First-principles data

HISS gives a (11$\bar{2}$0) slab of hexagonal AsP$_{2}$Ta$_{3}$ (P$\bar{6}$m2) (9.9-Å-thick slab) a calculated electronic band gap of 0.00 eV.
HSE gives rhombohedral Cd$_{2}$Se$_{3}$TeZn$_{2}$ (R3m) a calculated electronic band gap of 1.32 eV.
optPBE-vdW gives a (0001) slab of trigonal Ca$_{2}$IrZn$_{6}$ (P$\bar{3}$m1) (11.9-Å-thick slab) a calculated electronic band gap of 0.00 eV.
vdW-DF3-opt1 predicts that trigonal CF$_{2}$Sc$_{2}$ (P$\bar{3}$m1) has a calculated electronic band gap of 0.92 eV.
HSE predicts that a (100) slab of monoclinic FSeZn (C2) (10.2-Å-thick slab) has a calculated electronic band gap of 2.26 eV.
r²SCAN+D3(BJ) gives Zr2TiSnTe8 (P2/m) a calculated electronic band gap of 0.00 eV.
GW (G0W0@HSE06) gives orthorhombic Mg$_{2}$NiS$_{4}$ (Cmmm) a calculated electronic band gap of 1.72 eV.
GGA-PBEsol predicts that a (110) slab of orthorhombic AlGaInSb$_{3}$ (Amm2) (8.2-Å-thick slab) has a calculated electronic band gap of 0.00 eV.
HSE predicts that the (11-20) surface of La2CuZnSi2 (P-6m2) (6.2 Å film) has a calculated electronic band gap of 0.00 eV.
HSE gives tetragonal AuCuSi$_{2}$Sr (I$\bar{4}$m2) a calculated electronic band gap of 0.00 eV.
HSE gives monoclinic OsRuTa$_{6}$ (C2/m) a calculated electronic band gap of 0.00 eV.
HSE gives Al2VO5 (Cmcm) a calculated electronic band gap of 2.24 eV.
DD-PBE0 gives monoclinic Bi$_{2}$Se$_{2}$Te (Cm) a calculated electronic band gap of 0.43 eV. Experiment gives Bi2Se2Te (alloy, R-3m) a band gap of 0.25 eV (ARPES at 10-80 K).
evGW0@r²SCAN gives MgAl2O4 (R3m) a calculated electronic band gap of 7.83 eV.
GW (G0W0@r²SCAN) predicts that monoclinic Mo$_{3}$S$_{4}$Se$_{4}$W (Cm) has a calculated electronic band gap of 1.29 eV.
GGA-PBEsol gives CoMnS3 (P21/m) a calculated electronic band gap of 0.00 eV.
HSE predicts that the (11-20) surface of Ag2CuAl2 (R3m) (7.1 Å film) has a calculated electronic band gap of 0.00 eV.
HSE predicts that a (100) slab of monoclinic AsSc$_{5}$Te$_{5}$ (C2/m) (18.1-Å-thick slab) has a calculated electronic band gap of 0.00 eV.
r²SCAN gives triclinic CGe$_{10}$SiSn$_{4}$ (P1) a calculated electronic band gap of 0.00 eV.
rMGGAC gives hexagonal Hf$_{6}$HgPb$_{2}$ (P$\bar{6}$2m) a calculated electronic band gap of 0.00 eV.
HSEsol predicts that a (100) film of AlBaGaTe$_{4}$ (roughly 8 angstroms thick, using the ordered phase's crystallographic axes, outermost tellurium atoms replaced by sulfur) has a calculated electronic band gap of 2.98 eV.
r²SCAN predicts that a (100) slab of tetragonal Br$_{5}$ClCs$_{2}$Ir (I4mm) (14.7-Å-thick slab) (remark: doubtful: the gap is so narrow that the bands may be crossed or inverted) has a calculated electronic band gap of 0.11 eV.
HSE predicts that the (101) surface of Y3ScAg2 (P4/mmm) (10.2 Å film) has a calculated electronic band gap of 0.00 eV.
HSE gives a (100) slab of tetragonal In$_{2}$Rh$_{2}$Zn (P4/mbm) (9.8-Å-thick slab) a calculated electronic band gap of 0.00 eV.
HSE gives a (110) slab of monoclinic Nb$_{4}$Ru (C2/m) (12.7-Å-thick slab) a calculated electronic band gap of 0.00 eV.
HSE predicts that orthorhombic SiTaV (Pnma) has a calculated electronic band gap of 0.00 eV.
HSE03 gives a (100) slab of orthorhombic CoCu$_{2}$Ni$_{3}$ (Pmn2$_{1}$) (4.9-Å-thick slab) a calculated electronic band gap of 0.00 eV.
HISS predicts that monoclinic Nb$_{2}$O$_{6}$Y (C2/m) has a calculated electronic band gap of 0.00 eV.
HSE gives Pb2CdSeTe2 (C2/m) a calculated electronic band gap of 0.66 eV.
r²SCAN+rVV10 predicts that orthorhombic AsHf$_{4}$Mg$_{4}$Sb$_{3}$ (Amm2) has a calculated electronic band gap of 0.00 eV.
HSE predicts that a (100) slab of tetragonal AgAlHg$_{2}$Se$_{4}$ (I$\bar{4}$2m) (6.0-Å-thick slab) has a calculated electronic band gap of 2.70 eV.
GGA-PBEsol gives a (001) slab of monoclinic AuNiSn$_{3}$ (P2$_{1}$/c) (8.4-Å-thick slab) a calculated electronic band gap of 0.00 eV.